Computed values

Measurements on ZnS (F-43m) find a volume of 19.09 Å³/atom (diffraction).
Q: What does PET-MAD-S 1.6+D3(BJ) (machine-learned potential) give for sphalerite (ZnS)?
A: The volume is 19 Å³/atom.

When unstrained Te (P3221) is measured, the volume is 33.77 Å³/atom (diffraction).
Q: What does PBE+D3(BJ) give for trigonal Te in P3121 (-1% uniaxial strain along [1-100])?
A: The volume is 32 Å³/atom.

Q: What does PBE give for B$_3$NSb$_2$ in P3m1?
A: The density is 5.483 g/cm³, the mean distance to the nearest neighbour is 1.957 Å, the lattice constant a is 3.467 Å, the lattice constant c is 16.87 Å and the mean distance from the Sb site to its 4 nearest neighbours is 2.225 Å.

Q: What does revPBE give for a sheet of FeCrBr$_6$ (remark: not the ground state)?
A: The largest spin moment on one atom is 3.801 μB.

Task: estimate the HSE06@PBE result for Ga$_2$In$_6$Se$_5$S$_3$ in P3m1 (+1.5% [1-100] uniaxial strain).
Answer: theoretical band gap 1.0 eV

Task: estimate the optB88-vdW result for Ta$_2$O$_5$ in C2/m (remark: doubtful).
Answer: hole mass (harmonic mean over directions) 1.363 m_e

Task: estimate the PET-OMat-S (machine-learned potential) result for Sr2TiRuO6 in P4/mmm (+2.4% biaxial strain in the (100) plane).
Answer: volume 13 Å³/atom

Q: What does LDA give for NbTaC$_2$ in Ama2 (remark: doubtful: it includes the strain energy of another functional's geometry)?
A: The energy relative to the P-6m2 order is -0.217 meV/atom.